HSE03 gives InAlPAs (Pm) a calculated VBM–CBM gap of 1.41 eV.
DFT-PBEsol gives TiWAlC (P63mc) a formation energy from the elements of -0.52 eV per atom.
DFT-PBE predicts that NaLaSn2O6 (P4/mmm) (remark: doubtful: it includes the strain energy of another functional's geometry) has a formation energy from the elements of -2.06 eV per atom.
DFT-PBEsol predicts that ordered Mo0.5W0.5B2 (P-3m1) ((4,4) superlattice) has a ρ of 9.867 g/cm3, a ⟨d_NN⟩ of 1.933 Å, a lattice parameter a of 3.003 Å, a length of lattice vector c of 27.84 Å, an average distance between W and its 10 nearest neighbours of 2.337 Å and an average distance between Mo and its 10 nearest neighbours of 2.330 Å.
PET-OMAD-S (machine-learned potential) gives Li2Cu2TiS4 (Cm) ((2,2) superlattice) a formation energy from the elements of -0.99 eV per atom.
DFT-PBEsol gives Co4NiPtCu2 (P2/m) ((1,1) superlattice) a volume of 11.4 A^3/atom.
PBE+D3(BJ) predicts that a two-dimensional crystal of GaCBr (2L, parallel, top-layer Br over bottom-layer C) has a calculated VBM–CBM gap of 0.00 eV.
SevenNet-l3i5 (machine-learned potential) gives BaP2 (P6/mmm) a volume of 24.3 A^3/atom.
DFT-PBE predicts that SnC (P63mc) has an average electron effective mass of 0.07 m0.
rev-vdW-DF2 gives a two-dimensional crystal of PbBi2Te4 (2L, parallel, top-layer Te over bottom-layer Bi) an interlayer binding energy of the bilayer of 0.280 J/m2.
r²SCAN+D3(BJ) gives a two-dimensional crystal of BiSbS3 (bilayer, 180° twist, S on top of Bi) a calculated VBM–CBM gap of 0.86 eV.
DFT-PBE gives Ba2AgAuBi2 (P-6m2) ((1,1) superlattice) a formation energy from the elements of -0.75 eV per atom.
GW (G₀W₀@PBE) gives rutile SnO2 a calculated VBM–CBM gap of 1.84 eV. Experiment gives it a band gap of 3.6 eV (n-type).
DFT (LDA) predicts that NiAgCu2Al2 (P4mm) (1 + 1 superlattice) has a calculated VBM–CBM gap of 0.00 eV.
DFT (LDA) gives Ta2VN3 (P-6) (remark: doubtful: it includes the strain energy of another functional's geometry) a formation energy from the elements of -1.45 eV per atom.
DFT (LDA) predicts that TaCo2Al (P4/mmm) has an average DOS within approximately ±0.4 eV of the Fermi level of 0.758 states/eV per atom.
PBE+D3(BJ) predicts that a sheet of InGaSSe (two layers, turned 180°, Se over a hollow) has a lattice parameter a of 3.803 Å, a ⟨d_NN⟩ of 2.513 Å, a height difference Δz between the highest and lowest atoms of 13.05 Å and a vertical separation of the two layer centers of 8.010 Å.
DFT-PBEsol predicts that ordered TaZrSi1.5Ge0.5 (Pm) has a volume of 16.8 A^3/atom.
PBE+D3(BJ) gives Ag2InSn (P2/m) ((1,1) superlattice) a volume of 20.8 A^3/atom.
PBE+D3(BJ) gives NbSSe (Cm) (remark: doubtful) an average DOS within approximately ±0.4 eV of the Fermi level of 0.645 states/eV per atom.
MACE-MPA-0 (machine-learned potential) gives MnSO4 (Cmcm) a volume of 12.9 A^3/atom. Experiment gives MnSO4 (Cmcm) a volume of 12.09 Å³/atom (diffraction).
DFT-PBEsol gives ordered Cd0.25Mg0.75Se0.5S0.5 (Cm) ((1,1) superlattice) a formation energy from the elements of -1.12 eV per atom.
DFT (LDA) predicts that a two-dimensional crystal of MoS2 (bilayer, 180° twist, S on top of Mo) has a calculated minimum direct energy gap of 1.817 eV.
PBE+D3(BJ) gives a sheet of TiSe2 (two layers, parallel, Se over Se) a work function φ of 5.34 eV.
DFT-PBE predicts that Sn4S2SeTe (Pm) (remark: doubtful: it includes the strain energy of another functional's geometry) has a formation energy from the elements of -0.32 eV per atom.
PBE+D3(BJ) gives a sheet of TiSSe (two layers, turned 180°, Se over Se) a lattice parameter a of 3.420 Å, a ⟨d_NN⟩ of 2.453 Å, a height difference Δz between the highest and lowest atoms of 8.893 Å and a vertical separation of the two layer centers of 5.893 Å.
PET-OMat-S+D3(BJ) (machine-learned potential) predicts that a two-dimensional crystal of ZrAsBr (bilayer, 180° twist, As on top of Br) has an interlayer binding energy of the bilayer of 0.273 J/m2.
r²SCAN+rVV10 predicts that PdNiGeSi (Pm) has a formation energy from the elements of -0.42 eV per atom.
DFT-PBE predicts that Ta2Nb4C3N3 (Pm) (1 + 1 superlattice) has a volume of 11.2 A^3/atom.
RPBE+D3 gives a two-dimensional crystal of Bi2Te3 (two monolayers stacked with a 180° twist, tellurium above tellurium) an electron affinity χ of 4.31 eV.
rev-vdW-DF2 gives a sheet of C (two layers, parallel, C over a hollow) (remark: doubtful) a work function φ of 4.45 eV.
DFT-PBEsol predicts that BaPtAl (P-6m2) has an average DOS within approximately ±0.4 eV of the Fermi level of 0.781 states/eV per atom.